Calculated properties

Ca3 Ge1 O5 [#215], -1% (001) biaxial strain / DFT-HSE06 / cell volume per atom 14.4 Å3/atom
Cu1 Nb4 Rh1 W2 [#166] / DFT-HSE06 / cell volume per atom 16.2 Å3/atom
HfZr2Ni4Ge4 [Immm] / DFT-r2SCAN / cell volume per atom 14.9 Å3/atom
Au2 Ta3 V1 [#1] / DFT-HSE06 / cell volume per atom 16.9 Å3/atom
Mg3 Pb2 Pd4 [#164] / MACE-MPA-0 (machine-learned potential) / cell volume per atom 18.6 Å3/atom
Hf1 S2 Se2 Sn1 [#10] / rev-vdW-DF2 / cell volume per atom 24.4 Å3/atom
Al7 Ti3 [#12], -1.2% (001) biaxial strain / PET-OMAD-S (machine-learned potential) / cell volume per atom 15.2 Å3/atom
Ca1 F12 Ni4 Sr1 [#12], +1% (001) biaxial strain / CHGNet 0.3.0 (machine-learned potential) / cell volume per atom 13.9 Å3/atom
Ge2 Te3 [#162], +1.5% [0001] uniaxial strain / rev-vdW-DF2 / cell volume per atom 29.8 Å3/atom
Pt1 Se6 Sn1 Ti1 [#162] / rev-vdW-DF2 / cell volume per atom 23.2 Å3/atom
Y4Cu4Se3STe4 [Pm] / DFT-r2SCAN / cell volume per atom 26.4 Å3/atom
Au1 Cd1 Y4 Zn2 [#25], +1.5% (100) biaxial strain / DFT-PBEsol / cell volume per atom 23.0 Å3/atom
Ag1 Al4 Ni3 [#115], -0.8% [001] uniaxial strain / DFT-PBEsol / cell volume per atom 13.1 Å3/atom
Bi1 P3 Rh4 S4 [#1], ordering with P1 symmetry, 42% of pairs unlike / DFT-PBEsol / cell volume per atom 16.0 Å3/atom
TaCu3 [Fm-3m] / MACE-MPA-0 (machine-learned potential) / cell volume per atom 13.5 Å3/atom
Cu2 Fe4 Ta1 Ti5 [#139] / MACE-MPA-0 (machine-learned potential) / cell volume per atom 13.7 Å3/atom
S4 Te1 Zr1 [#10] / rev-vdW-DF2 / cell volume per atom 23.6 Å3/atom
Ag1 Pt1 [#166], at p = 7.5 GPa / DFT-r2SCAN / cell volume per atom 15.5 Å3/atom
Cr1 Ga1 [#221], +0.8% [111] uniaxial strain / DFT-r2SCAN / cell volume per atom 14.8 Å3/atom; vs experimental value: unstrained Cr1 Ga1 (R-3m): volume = 13.78 Å³/atom (diffraction)
Hf2 S2 Se4 V1 [#8] / rev-vdW-DF2 / cell volume per atom 22.2 Å3/atom
Ag3 Fe4 Pt2 [#44] / DFT-r2SCAN / cell volume per atom 14.7 Å3/atom
Al2 Ni1 Ru1 [#123] / MS0 / cell volume per atom 12.5 Å3/atom
C3 Cr1 Si1 Ti1 [#156] / DFT-r2SCAN / cell volume per atom 11.5 Å3/atom
Fe1 Mn4 Ni4 Pt1 [#99], -0.8% (001) biaxial strain / DFT-HSE06 / cell volume per atom 13.1 Å3/atom
F1 H7 Lu8 O8 [#160], at p = 20 GPa / DFT-r2SCAN / cell volume per atom 10.5 Å3/atom
In2AsSb2P5 [I-4m2] / PET-OMat-S (machine-learned potential) (remark: doubtful: it relaxed to a cell whose proportions differ from the given one's by over 8%) / cell volume per atom 25.7 Å3/atom
Na4 O5 Se1 [#79] / DFT-PBEsol / cell volume per atom 12.4 Å3/atom
Sr2BaPBi [P4/mmm] / TM / cell volume per atom 39.8 Å3/atom
Li8 O16 S1 Se3 [#3] / DFT-PBEsol / cell volume per atom 11.7 Å3/atom
Be4 Hg2 Se1 Te5 [#156] / DFT-PBEsol / cell volume per atom 25.1 Å3/atom
Al1 As8 Ga4 In3 [#6], +2% (010) biaxial strain / PET-OMat-S (machine-learned potential) / cell volume per atom 26.7 Å3/atom
Co4 Ge3 Hf6 Si3 [#38] / SevenNet-0 (machine-learned potential) / cell volume per atom 15.7 Å3/atom